Computed values

| compound | space group | system | method | remark | result | experiment |
|---|---|---|---|---|---|---|
| HfZrSe2Te2 | - | sheet, +2% uniaxial strain along a shortest lattice vector | PET-MAD-S 1.6 (machine-learned potential) | - | energy relative to the unstrained cell 2.713 meV/atom; uniaxial stress, positive in tension 0.998 N/m | - |
| Ge3Sn3N8 | P-6 | - | LDA | doubtful: it includes the strain energy of another functional's geometry | energy of formation -0.20 eV/atom | - |
| zinc germanium dinitride | P-6m2 | - | LDA | - | energy of formation 0.28 eV/atom | - |
| TaWSe4 | P-3m1 | +1% biaxial strain in the (0001) plane | r²SCAN+D3(BJ) | - | volume 21.7 Å³/atom | - |
| InGa2P2As | Imm2 | - | PBE | without LO-TO splitting | top optical phonon 335 cm-1 | - |
| CuPt-ordered InP0.5As0.5 | - | +1% biaxial strain in the (0001) plane | MACE-MPA-0 (machine-learned potential) | - | volume 28.5 Å³/atom | - |
| Ta2W3CN4 | Amm2 | - | PET-OMat-S (machine-learned potential) | - | shear modulus (Hill average) 191.2 GPa; Young's modulus (Hill average) 485.6 GPa; Poisson's ratio (Hill average) 0.270; longitudinal speed of sound in a polycrystal 6.299 km/s; transverse speed of sound in a polycrystal 3.535 km/s; elastic Debye temperature 532.2 K | - |
| sidorenkite (Na3MnCPO7) | - | -1% uniaxial strain along [001] | PBE+U | - | net moment 0.38 μB/atom | - |
| CdHg2STe2 | P3m1 | - | r2SCAN | - | bulk modulus 44 GPa | - |
| aluminium antimonide | I-4m2 | - | PBEsol | - | density of states within about 0.2 eV of the Fermi level 0.384 states/eV per atom; mean Fermi velocity 11.74 10⁵ m/s | - |
| Ba2NdIn | Fm-3m | - | PBE | - | density of states within about 0.2 eV of the Fermi level 5.077 states/eV per atom; mean Fermi velocity 0.673 10⁵ m/s; spin polarisation near the Fermi level 82.59 %; largest spin moment on one atom 3.477 μB | - |
| 10H-zinc(II) sulfide | P6_3mc | -1% uniaxial strain along [11-20] | Stillinger-Weber (force field) | - | energy relative to the unstrained cell 0.414 meV/atom; uniaxial stress, positive in tension -0.702 GPa | - |
| TaBiP2O10 | Pm | - | PBE | - | mean distance from the P site to its 2 nearest neighbours 1.517 Å | - |
| ordered In0.625Ga0.375Te0.375Se0.625 | Cm | -2% uniaxial strain along [010] | LDA | - | volume 28.5 Å³/atom | - |
| NbP2O6 | Pbca | - | SevenNet-l3i5 (machine-learned potential) | without LO-TO splitting | top optical phonon 991 cm-1 | - |
| CuPt-ordered In0.5Ga0.5P | - | - | PET-OMat-S (machine-learned potential) | without LO-TO splitting | top optical phonon 339 cm-1 | In0.5Ga0.5P (alloy, F-43m): highest zone-centre phonon = 372 cm⁻¹ (infrared transmission) |